First-principles data

cubic BaZrO3 (Pm-3m), -1.6% biaxial strain in the (110) plane by SCAN → calculated smallest direct gap 3.852 eV; vs experimental value: unstrained BaZrO3 (cubic perovskite, Pm-3m): smallest direct gap = 4.89 eV (UV-visible transmittance)
zinc blende GaN, using the AlN cell parameters by DFT-PBE → calculated smallest direct gap 2.296 eV; vs experimental value: unstrained GaN (zincblende, F-43m): band gap = 3.28 eV (0 K)
MgCdSnO3 (P4mm) by HSEsol → calculated smallest direct gap 1.677 eV
La2SbF2Cl (P4mm) by DFT-PBE → calculated smallest direct gap 0.242 eV
In₄TeSeS₂ (P3m1) by DFT (LDA) (remark: doubtful: the gap is so narrow that the bands may be crossed or inverted) → calculated smallest direct gap 0.047 eV
InGaSe₂ (P3̄m1) by GW (G₀W₀@PBE) → calculated smallest direct gap 1.165 eV
rock-salt BaSe (Fm-3m), +0.8% biaxial strain in the (001) plane by GW (G₀W₀@PBE) → calculated smallest direct gap 3.478 eV; vs experimental value: unstrained BaSe (NaCl structure, Fm-3m): smallest direct gap = 3.66 eV (2 K, at X)
cubic CdF₂ by TASK → calculated smallest direct gap 5.710 eV; vs experimental value: smallest direct gap = 8.7 eV
BaBiO₂I (Cmcm) by DFT-HSE06 → calculated smallest direct gap 4.310 eV
In₃Cu₅O₄ (Pm) by DFT-HSE06 (remark: doubtful: the step to a band edge, which was taken from another method's bands, may not hold here) → calculated smallest direct gap 0.638 eV
Al₂B₂N₃P (Pmm2) by SCAN → calculated smallest direct gap 2.330 eV
KNaMgF₄ (I4mm), (001) plane strained biaxially by -3.6% by GW (G₀W₀@PBE) → calculated smallest direct gap 10.57 eV
CdSnSi₂O₇ (C2) by DFT-PBEsol → calculated smallest direct gap 2.582 eV
Ag₃LiS₂ (Ibam), [100] axis strained uniaxially by +1.5% by DFT-PBEsol → calculated smallest direct gap 1.407 eV
Hf2ZrSe6, sheet by DFT-PBEsol → calculated smallest direct gap 1.245 eV
Y₂AlN₃ (P3̄m1), at p = 3 GPa by DFT-PBE → calculated smallest direct gap 1.474 eV